orthorhombic AsNbP₂Ta₂ [Amm2]
functional: r2SCAN+SOC
atomic volume: 16.4 Å^3/atom

cubic Li₃PTe₄ [P4̄3m]
functional: DD-r2SCANH
calculated minimum direct band gap: 2.799 eV

cubic FrSrF₃ (francium strontium fluoride) [Pm3̄m]
functional: OFR2
calculated bandgap energy: 6.15 eV

NbOs3 [Pm-3m]
functional: DFT-HSE06
N(E) within ~0.2 eV of EF: 0.806 states/eV per atom
mean carrier speed at the Fermi energy: 6.217 10⁵ m/s

hexagonal potassium phosphide [P6₃/mmc]
functional: TPSSh
calculated minimum direct band gap: 0.805 eV

half-Heusler TaCoSn [F-43m]
functional: DFT-HSE06
calculated bandgap energy: 1.55 eV

tetragonal Mg₆CdZnSe₈ (magnesium cadmium zinc selenide) [P4/mmm], in the Mg₆CdZnS₈ lattice
functional: r2SCAN+D4
remark: doubtful: the gap is so narrow that the bands may be crossed or inverted
calculated bandgap energy: 0.02 eV

tetragonal Li₂InGaSe₄ (lithium indium gallium selenide) [I4̄]
functional: SOGGA11
average ε∞: 5.073
long-wavelength index of refraction (isotropic average): 2.252
linear birefringence (e-ray index minus o-ray index): 0.072

monoclinic Ca₂Sn₃O₈ (calcium tin oxide) [C2/m], 15 GPa
functional: DFT-PBEsol
lowest zone-centre optic mode frequency (negative when imaginary): 110.6 cm-1
average ε∞: 3.743
long-wavelength index of refraction (isotropic average): 1.935

tetragonal BK₂O₄Sc [I4̄]
functional: SevenNet-0 (machine-learned potential)
atomic volume: 14.4 Å^3/atom

rhombohedral Pb₃SnSe₄ (lead tin selenide) [R3̄m], biaxial ε∥ = -1%, (0001) plane
functional: DFT-PBEsol
lowest zone-centre optic mode frequency (negative when imaginary): 40.59 cm-1

r-boron nitride, biaxial ε∥ = -1%, (0001) plane
functional: DFT (LDA)
strain energy per atom: 7.033 meV per atom
mean biaxial stress (tension positive): -12.31 GPa

monoclinic VSnPtSe₆ (vanadium tin platinum selenide) [Cm]
functional: optB86b-vdW
N(E) within ~0.2 eV of EF: 0.486 states/eV per atom
spin polarisation near the Fermi level: 68.76 %
highest spin moment of any atom: 1.341 Bohr magnetons

orthorhombic Zr₇TiN₄ (zirconium titanium nitride) [Imm2]
functional: PBEsol+DMFT
long-time d-shell moment in the paramagnet (maximum over sites): 0.060 Bohr magnetons
instantaneous d-shell moment (maximum over sites): 1.470 Bohr magnetons
quasiparticle mass enhancement: 1.028

montroydite (mercury(II) oxide)
functional: DFT (LDA)
lowest zone-centre optic mode frequency (negative when imaginary): 35.64 cm-1

tetragonal Ti-Ru-Cu compound TiRuCu₂ [P4/mmm]
functional: OFR2
E_form: -0.25 eV/atom

orthorhombic RuC₂ (ruthenium carbide) [Immm]
functional: r2SCAN+rVV10
E_form: 0.84 eV/atom

tetragonal TiRuCoP₂ (titanium ruthenium cobalt phosphide) [I4̄m2]
functional: HISS+SOC
calculated bandgap energy: 0.00 eV

Cd2InN [R-3m], on the lattice of Mg2InN
functional: DFT-r2SCAN
phonon-induced electrical resistivity parallel to the basal plane at 300 K: 29.78 μΩ cm
phonon contribution to the c-axis resistivity at 300 K: 97.01 μΩ cm
total EPC strength λ: 0.747
electronic MFP λe (T = 300 K): 5.558 nm

tetragonal CsCuC₂ (cesium copper carbide) [P4/mmm]
functional: rev-vdW-DF2
remark: without LO-TO splitting
highest Γ-point phonon frequency: 1938 cm-1
lab value: CsCuC2 (P42/mmc): highest zone-centre phonon = 1945 cm⁻¹ (powder, Raman)

Sb2SnSe5 [P1], -0.8% biaxial strain in the (001) plane
functional: rev-vdW-DF2
calculated bandgap energy: 1.20 eV

B5N4P [Imm2]
functional: r2SCAN-L
remark: doubtful: it includes the strain energy of another functional's geometry
E_form: -0.76 eV/atom

Hf2TiSeS5 [P1]
functional: rVV10
E_form: -1.53 eV/atom

orthorhombic BaCuLiO₄Sr [Pmmm]
functional: DFT-r2SCAN
E_form: -2.07 eV/atom

monoclinic C₃N₆Y₂ [C2/m]
functional: DFT-r2SCAN
remark: without LO-TO splitting
highest Γ-point phonon frequency: 2138 cm-1

trigonal Sr₃Ag₂Mg₂P₄ (strontium silver magnesium phosphide) [P3̄m1]
functional: DFT-HSE06
calculated bandgap energy: 0.85 eV

monoclinic stannane [C2/c], 1 GPa
functional: HSE06+D3
remark: without LO-TO splitting
highest Γ-point phonon frequency: 1966 cm-1

rhombohedral Ge₂PbSi₅ [R3m]
functional: GFN1-xTB (tight binding)
calculated bandgap energy: 0.00 eV

tetragonal diiron carbide [I4/mcm]
functional: DFT-r2SCAN
lowest zone-centre optic mode frequency (negative when imaginary): 154.4 cm-1

rhombohedral lithium indium oxide [R3̄m]
functional: DFT-r2SCAN
atomic volume: 10.9 Å^3/atom

rhombohedral BaMg₂O₈Sb₂ [R3̄]
functional: DFT-HSE06
calculated bandgap energy: 4.00 eV

ScPd4AlGa2 [P4/mmm]
functional: MACE-MPA-0 (machine-learned potential)
remark: doubtful: it relaxed to a cell whose proportions differ from the given one's by over 8%
E_form: -0.80 eV/atom